Experiment gives InP (F-43m) a volume of 25.41 Å³/atom (diffraction).
Task: estimate the GGA-PBE result for ZB indium phosphide.
Answer: average volume per atom 26.4 Å³ per atom

Task: estimate the PET-OMat-S (machine-learned potential) result for CsCl-type AgLi (space group Pm3̄m, #221) ((110) biaxial strain, ε = -1%).
Answer: minimum optical phonon frequency ω_min at the Γ point (imaginary modes negative) 304.2 cm^-1

Task: estimate the DFT-LDA result for O₄SiSn (space group I4̄, #82).
Answer: CBM effective mass 0.59 mₑ

Experiment gives SiO2 (P3221) a volume of 12.58 Å³/atom (298 K, diffraction).
Q: What does BKS (force field) give for beta-cristobalite silica (space group I4̄2d, #122) (remark: doubtful)?
A: The average volume per atom is 16.9 Å³ per atom.

In the lab, unstrained CaTe (Fm-3m) shows an optical gap of 4.1 eV.
Q: What does HSE give for NaCl-type calcium telluride ((111) biaxial strain, ε = -1%)?
A: The calculated E_gap is 2.15 eV.

Q: What does PET-MAD-S 1.6 (machine-learned potential) give for Al₂PtTi (space group P3m1, #156)?
A: The minimum optical phonon frequency ω_min at the Γ point (imaginary modes negative) is 85.49 cm^-1.

Task: estimate the HSE06@PBE result for CaCN₂ (calcium cyanamide) (space group R3̄m, #166) (P = 20 GPa).
Answer: calculated E_gap 4.85 eV

Task: estimate the PET-OMAD-S (machine-learned potential) result for gamma-titanium aluminide (space group P4/mmm, #123) (P = 2 GPa).
Answer: average volume per atom 15.5 Å³ per atom

Task: estimate the GGA-PBEsol result for CdTe₂Zn (space group P3m1, #156).
Answer: B0 45 GPa

Q: What does GGA-PBEsol give for zinc blende gallium phosphide (biaxially strained by +1% in the (001) plane, cell otherwise fixed)?
A: The average distance from each atom to its closest neighbor is 2.370 Å, the min. P–1NN distance is 2.370 Å and the longest P–X distance (X = first-shell neighbor) is 2.370 Å.

Experimentally, SiC (cubic, F-43m) has a smallest direct gap of 6.0 eV (300 K).
Q: What does GGA-PBEsol give for wurtzite silicon carbide?
A: The calculated minimum direct band gap is 3.848 eV.

Q: What does GGA-PBEsol give for LiZnPS₄ (lithium zinc thiophosphate) (space group I4̄, #82)?
A: The minimum optical phonon frequency ω_min at the Γ point (imaginary modes negative) is 79.17 cm^-1, the Tr(κL)/3 at 300 K is 3.854 W/(m K), the lattice thermal conductivity perpendicular to the c axis at 300 K is 3.550 W/(m K), the κL,c(300 K) is 4.464 W/(m K) and the directionally averaged lattice thermal conductivity at 300 K without isotope scattering is 3.885 W/(m K).